rhombohedral Ir2CuAl4 (space group R-3m, rhombohedral) by MACE-MPA-0 (machine-learned potential) -> volume per atom 14.9 Å³ per atom
monoclinic AgAlSiTe2Se2 (space group C2, monoclinic) by PBEsol -> volume per atom 26.8 Å³ per atom
orthorhombic Zr3Hf2TiGe2P (space group Amm2, orthorhombic) by PET-OMAD-S (machine-learned potential) -> volume per atom 18.2 Å³ per atom
Ta4Os3Ru (space group C2) by PBEsol -> volume per atom 15.8 Å³ per atom
monoclinic Nb2SnO6 (space group C2/c, monoclinic) by MACE-MPA-0 (machine-learned potential) -> volume per atom 13.7 Å³ per atom [experimental value: volume = 12.87 Å³/atom (diffraction)]
monoclinic Nb2Sn2TeS5Se2 (space group Cm, monoclinic) by r²SCAN+rVV10 -> volume per atom 24.3 Å³ per atom
monoclinic Ca5LaN4 (space group C2/m, monoclinic) by r²SCAN+SOC -> volume per atom 20.5 Å³ per atom
tetragonal Ir4Ru (space group I4/m, tetragonal) by r2SCAN -> volume per atom 14.1 Å³ per atom
monoclinic PdCo2Ta4Se12 (space group C2/m, monoclinic) by PET-OMat-S+D3(BJ) (machine-learned potential) -> volume per atom 20.6 Å³ per atom
orthorhombic Ta2Ni3Rh (space group Amm2, orthorhombic) by PBEsol -> volume per atom 13.4 Å³ per atom
tetragonal Pt7SnSb2 (space group I4/mmm, tetragonal) by r2SCAN -> volume per atom 18.1 Å³ per atom
tetragonal Sc2HfZrRh12 (space group I4/mmm, tetragonal) by r2SCAN -> volume per atom 15.0 Å³ per atom
Hf2Ge (space group I4/mcm) by PBEsol -> volume per atom 18.8 Å³ per atom
Ba8SnGe3P8 (space group P1) by r2SCAN -> volume per atom 30.5 Å³ per atom
orthorhombic Au4CdSb3 (space group Cmmm, orthorhombic) by PBEsol -> volume per atom 22.3 Å³ per atom
trigonal CsRb3KNaAs2 (space group P3m1, trigonal) by HSE06 -> volume per atom 39.8 Å³ per atom
tetragonal Ta3Nb4Rh (space group P4/mmm, tetragonal) by PET-OMat-S (machine-learned potential) -> volume per atom 17.8 Å³ per atom
monoclinic RuCoSi2 (space group P2_1, monoclinic) by SevenNet-l3i5 (machine-learned potential) -> volume per atom 12.2 Å³ per atom
tetragonal BaCuBi (space group I4_1md, tetragonal) by MACE-MPA-0 (machine-learned potential) -> volume per atom 31.5 Å³ per atom [experimental value: BaCuBi (P63/mmc): volume = 30.43 Å³/atom (diffraction)]
LiAgGa2S4 (space group I-4) by rSCAN -> volume per atom 20.9 Å³ per atom
tetragonal SrCaAl4Po8 (space group P422, tetragonal) by HSE06 -> volume per atom 35.1 Å³ per atom
orthorhombic InGa3PBi3 (space group Amm2, orthorhombic) by PBEsol -> volume per atom 29.9 Å³ per atom
Ru2IrSi3 (space group P4/mmm) by PBEsol -> volume per atom 12.6 Å³ per atom
trigonal Sn2PtSe6 (space group P-31m, trigonal) by r²SCAN+rVV10 -> volume per atom 25.2 Å³ per atom